Calculated properties

compound; space group; case; method; remark; room-temperature resistivity [micro-ohm cm]; experiment
Ca2Pt3Ag; R-3m, rhombohedral; in the Ca2Pt3Cu lattice; r2SCAN meta-GGA; -; 20.5; -
Zr4CN2O; P2/m; on the lattice of Ti4CN2O; r2SCAN meta-GGA; -; 9.6; -
ordered NiGa0.5Al0.5; P4/mmm, tetragonal; -; r2SCAN meta-GGA; -; 7.5; -
Au4Li; I4/mmm, tetragonal; -; GGA-PBEsol; -; 3.6; -
Ni2HfGe2; I4/mmm, tetragonal; -; GGA-PBEsol; -; 19.0; -
WMoCuAl9; P312, trigonal; -; GGA-PBEsol; doubtful; 198.1; -
Hf4SiC2P; P-6m2, hexagonal; -; GGA-PBEsol; -; 30.3; -
MgPt4PdSb; P4/mmm, tetragonal; -; GGA-PBEsol; -; 10.9; -
Nb2Pt; I4/mcm, tetragonal; in the Nb2Co lattice; r2SCAN meta-GGA; -; 53.7; -
palladium (Pd); -; (110) in-plane biaxial strain of +0.8%; r2SCAN meta-GGA; -; 9.8; unstrained Pd (Fm-3m): resistivity = 10.54 μΩ cm (293 K)
ordered Mo0.5W1.5Ta; P4/mmm, tetragonal; -; r2SCAN meta-GGA; -; 4.7; -
Hf4Si2CN; P-3m1; -; GGA-PBEsol; -; 18.2; -
VTa2; I4/mmm, tetragonal; -; GGA-PBEsol; -; 22.7; -
ordered Zr1.5Ti1.5C2; C2, monoclinic; -; GGA-PBEsol; -; 72.7; -
ScCuSn; P6_3mc, hexagonal; in the ScPtSn lattice; r2SCAN meta-GGA; doubtful; 23.8; -
HfZr2; I4/mmm; -; r2SCAN meta-GGA; -; 39.8; -
BaAuZnIn; R3m, rhombohedral; -; GGA-PBEsol; -; 53.3; -
TaNb2CN2; Cm, monoclinic; -; r2SCAN meta-GGA; -; 26.2; -
HfPdCu4; F-43m, cubic; -; r2SCAN meta-GGA; -; 20.4; -
PtCoO2 delafossite; -; strained +1.5% in shear between [0001] and [11-20]; r2SCAN meta-GGA; -; 3.4; unstrained PtCoO2 (delafossite 3R, R-3m): resistivity = 1.8 μΩ cm (single crystal, in the basal plane, 295 K, electrical transport)
Ru5Ni; P-6m2, hexagonal; -; r2SCAN meta-GGA; -; 11.2; -
BaMgAg2; R-3m, rhombohedral; -; r2SCAN meta-GGA; -; 15.8; -
Ag2AuCu; P4/mmm, tetragonal; -; r2SCAN meta-GGA; -; 2.9; -
SrCuSi; P4/nmm, tetragonal; in the SrIrSi lattice; r2SCAN meta-GGA; -; 39.6; -